Computed values

At the GGA-PBEsol level, cubic Laves phase Al$_{2}$Ca (under 2 GPa) shows a volume of 20.2 Å³ per atom. In the lab, Al2Ca (Fd-3m) at ambient pressure shows a volume of 21.49 Å³/atom (diffraction).
At the r²SCAN level, fluorite-type CoSi$_{2}$ shows a volume of 12.5 Å³ per atom. Measurements on it find a volume of 12.87 Å³/atom (diffraction).
According to PET-MAD-S 1.6 (machine-learned potential), delta-VN has a volume of 8.6 Å³ per atom. As measured, it has a volume of 8.79 Å³/atom (diffraction).
According to GGA-PBEsol, ordered CdTe$_{0.25}$S$_{0.75}$ [P$\bar{4}$3m, cubic] (uniaxially strained by +0.8% along [111]) has a volume of 27.0 Å³ per atom.
According to GGA-PBEsol, Cu$_{3}$Co [P$\bar{6}$m2, hexagonal] has a volume of 11.1 Å³ per atom.
At the DFT-LDA level, LiBS2 [P3m1] (+1% uniaxial strain along [0001]) shows a volume of 14.4 Å³ per atom.
At the PET-MAD-S 1.6 (machine-learned potential) level, Ga$_{2}$ZnO$_{4}$ spinel shows a volume of 10.3 Å³ per atom.
At the SevenNet-l3i5 (machine-learned potential) level, Ge$_{2}$N$_{2}$O [Cmc2$_{1}$, orthorhombic] (-2.4% (100) biaxial strain) shows a volume of 13.7 Å³ per atom. As measured, unstrained Ge2N2O (Cmc21) has a volume of 13.68 Å³/atom (diffraction).
At the GGA-PBE level, Cu2Cd2N [P4/mmm] (at 1.5 GPa) shows a volume of 15.8 Å³ per atom.
According to SevenNet-l3i5 (machine-learned potential), ordered InP$_{0.5}$Sb$_{0.5}$ [R3m, rhombohedral] has a volume of 31.6 Å³ per atom.
According to GGA-PBE, inverse spinel SnMg$_{2}$O$_{4}$ [Imma, orthorhombic] has a volume of 11.9 Å³ per atom.
According to SevenNet-l3i5 (machine-learned potential), face-centered cubic Pt has a volume of 15.7 Å³ per atom. Measurements on Pt (Fm-3m) find a volume of 15.08 Å³/atom (diffraction).
At the GGA-PBEsol level, MoNaO$_{2}$ [R$\bar{3}$m, rhombohedral] shows a volume of 10.2 Å³ per atom.
According to GGA-PBEsol, Ba2HfTiO6 [Fm-3m] has a volume of 13.4 Å³ per atom.
According to PET-OMat-S (machine-learned potential), Ni$_{2}$PtCoSi$_{4}$ [Pm, monoclinic] (+2% (010) biaxial strain) has a volume of 13.0 Å³ per atom.
According to GGA-PBEsol, SiC [P6$_{3}$/mmc, hexagonal] has a volume of 8.5 Å³ per atom. In the lab, SiC (R3m) shows a volume of 10.33 Å³/atom (diffraction).
At the GGA-PBE level, MoW$_{2}$O$_{9}$ [Cmmm, orthorhombic] shows a volume of 15.2 Å³ per atom.
According to GGA-PBE, CuCdO$_{2}$ [R3m, rhombohedral] has a volume of 14.2 Å³ per atom.
At the GGA-PBE level, bcc Fe (under 2 GPa) shows a volume of 11.3 Å³ per atom. Experimentally, Fe (Im-3m) at ambient pressure has a volume of 11.78 Å³/atom (298 K, diffraction).
According to r²SCAN, CeGa6Pd [P4/mmm] ((100) plane strained biaxially by -1%) has a volume of 18.3 Å³ per atom.
At the GGA-PBEsol level, TaNbRu2 [P4/mmm] (+1.6% biaxial strain in the (001) plane) shows a volume of 15.8 Å³ per atom.
According to PBE+U, Co$_{2}$Fe$_{2}$Bi$_{2}$O$_{9}$ [P2$_{1}$/c, monoclinic] has a volume of 13.9 Å³ per atom.
At the r2SCAN+D3(BJ) level, ReMoSe$_{4}$ [P$\bar{6}$m2, hexagonal] shows a volume of 20.5 Å³ per atom.
At the PET-OMat-S (machine-learned potential) level, ordered W$_{0.5}$Mo$_{0.5}$Si$_{2}$ [C2/m, monoclinic] shows a volume of 13.6 Å³ per atom.
At the SevenNet-0 (machine-learned potential) level, cubic perovskite HfSrO$_{3}$ (uniaxially strained by -0.8% along [110]) shows a volume of 14.2 Å³ per atom.
At the GGA-PBE level, tetra-auricupride (CuAu) (under 1.5 GPa) shows a volume of 14.8 Å³ per atom. In experiments on CuAu (P4/mmm) at ambient pressure, the volume is 14.39 Å³/atom (diffraction).
According to GGA-PBE, CrZr$_{2}$Si$_{6}$ [C222, orthorhombic] (-2.4% (100) biaxial strain) has a volume of 14.6 Å³ per atom.
According to PET-OMat-S (machine-learned potential), the barium calcium zirconium oxide BaCaZr2O6 [Imm2, orthorhombic] has a volume of 14.3 Å³ per atom.
According to r²SCAN, Cd4MgSe5 [I-4m2] has a volume of 28.3 Å³ per atom.
According to GFN1-xTB (tight binding), Ga$_{5}$InAs$_{2}$N$_{8}$ [P$\bar{4}$2m, tetragonal] has a volume of 13.8 Å³ per atom.
At the PET-OMat-S (machine-learned potential) level, ordered HgS$_{0.5}$Te$_{0.5}$ [P3m1, trigonal] (+0.5% (0001) biaxial strain) shows a volume of 32.1 Å³ per atom.
According to GGA-PBEsol, IrRuGeSi [P2$_{1}$, monoclinic] has a volume of 13.9 Å³ per atom.